Computed values

| formula | space group | method | remark | result | experiment |
|---|---|---|---|---|---|
| orthorhombic SmVO3 | - | r2SCAN+U | 4f moments left out | maximum atomic magnetic moment μ_max 1.50 μB; magnetic polarization J 0.00 T; energy advantage of parallel spin alignment over the best alternative arrangement -7 meV per magnetic atom | - |
| (11-21)-oriented hexagonal barium titanate surface | P63/mmc | r2SCAN | - | surface energy σ 1.31 J m⁻² | - |
| PaSnGe | Cmcm | PBEsol | - | magnetic moment 0.00 μB/atom | - |
| Ca3LaH9 | P-3m1 | r2SCAN | - | average volume per atom 12.6 Å^3/atom | - |
| (103)-oriented YNiP2 surface | I-4m2 | r2SCAN | on the Ni side of (103), with the saddle 0.55 eV below the gas | energy barrier for dissociating gaseous H2S on the surface (r²SCAN) 0.00 eV | - |
| Li2Mg2Hf3N6 | C2/m | HSE06 | - | computed direct gap E_g^dir 3.07 eV; computed band gap in the presence of spin-orbit coupling 2.78 eV | - |
| thallium bismuth sulfide (TlBiS2) | P63/mmc | r2SCAN | - | bulk modulus B_0 45 GPa | TlBiS2 (R-3m): bulk modulus = 37.65 GPa (powder, equation of state under pressure) |
| (111)-oriented SrTaO3 surface | Pnma | r2SCAN | - | surface energy σ 1.25 J m⁻² | - |
| BiIrSe | P213 | HSE06 | - | computed energy gap 1.21 eV | - |
| Rb2Ti2O5 | C2/m | HSE06 | - | computed energy gap 5.15 eV | - |
| (10-11)-oriented BaGe3 surface | P63/mmc | r2SCAN+rVV10 | - | work function Φ 3.63 eV | - |
| Ni3CuN | Pm-3m | r2SCAN | - | density 8.31 g cm⁻³; decomposition energy (negative if stable) -13 meV per atom; atomization energy per atom 4.53 eV/atom; DOS at E_F 0.63 per eV per atom | - |